compound & space group & system & observed & theory & remark & volume [Å³/atom] \\
\hline
TiZrCr & Imma & - & - & HSEsol & - & 16.3 \\
Ge3Sn2SeTe4 & Imm2 & - & - & r²SCAN & - & 29.1 \\
ordered Ta$_{0.25}$Nb$_{0.75}$N & P2$_{1}$/m & under 12 GPa & - & r²SCAN & doubtful: the cell's symmetry or starting geometry may have kept it from a lower structure & 10.4 \\
NiPdIn$_{2}$ & Pmmm & Pmmm ordering & - & PBEsol & - & 16.1 \\
Mg$_{2}$Ge$_{2}$NSb$_{3}$ & C2 & - & - & r²SCAN & - & 24.7 \\
Cs2RhI5 & P4/mmm & - & - & r²SCAN & - & 45.9 \\
zirconium disulphide & P6$_{3}$mc & - & - & MACE-MPA-0+D3(BJ) (machine-learned potential) & - & 22.4 \\
PdCo$_{2}$Pt$_{5}$Ni$_{2}$ & P2/m & uniaxially strained by -2% along [100] & - & r²SCAN & - & 13.5 \\
Ti$_{4}$MoSi$_{3}$ & Cmmm & under 6 GPa & - & PBEsol & - & 14.0 \\
CH$_{7}$N$_{7}$O$_{4}$ & Pc & biaxial ε$_{∥}$ = +3.6%, (001) plane & unstrained CH7N7O4 (Pc): volume = 9.59 Å³/atom (293 K, diffraction) & r2SCAN+D3(BJ) & - & 9.2 \\
La3CuPbS7 & P63 & - & - & PET-OMat-S (machine-learned potential) & - & 24.2 \\
Cu$_{2}$HgGeTe$_{4}$ & C2 & - & - & r²SCAN & - & 28.8 \\
Co$_{2}$PtNi$_{2}$Al$_{5}$ & P4mm & - & - & SevenNet-l3i5 (machine-learned potential) & - & 12.5 \\
NaLaTa$_{2}$O$_{6}$ & Fm$\bar{3}$m & - & - & SCAN & - & 12.7 \\
Sc$_{3}$Cu$_{2}$Zn & P4/mmm & - & - & HSE06 & - & 17.9 \\
Au$_{3}$Ni$_{4}$In$_{2}$ & C2/m & biaxial ε$_{∥}$ = +2%, (001) plane & - & PBEsol & - & 14.9 \\
MgPbBi2 & P4/mmm & - & - & MS-B86bl & - & 28.8 \\
ordered CuCo$_{2}$Sn$_{0.75}$Si$_{0.25}$ & R$\bar{3}$m & under 8 GPa & - & PBEsol & - & 11.6 \\
Bi$_{6}$O$_{8}$S & R$\bar{3}$ & under 5 GPa & - & PBEsol & - & 15.9 \\
double perovskite Sr$_{2}$CoOsO$_{6}$ & I4/m & - & - & PBEsol & - & 11.8 \\
Pb$_{4}$HgS$_{3}$Se$_{2}$ & I4/mmm & - & - & MACE-MPA-0 (machine-learned potential) & - & 28.0 \\
C$_{10}$HgMn$_{2}$O$_{10}$ & P$\bar{1}$ & under 1.5 GPa & C10HgMn2O10 (P-1) at ambient pressure: volume = 16.19 Å³/atom (diffraction) & rVV10 & - & 14.0 \\
ordered In$_{0.375}$Ga$_{0.5}$Al$_{0.125}$P & Pm & - & - & LDA & - & 21.6 \\
R-niobia & C2/m & biaxial ε$_{∥}$ = -2%, (010) plane & unstrained Nb2O5 (C2/m): volume = 14.64 Å³/atom (diffraction) & MACE-MPA-0+D3(BJ) (machine-learned potential) & - & 14.2 \\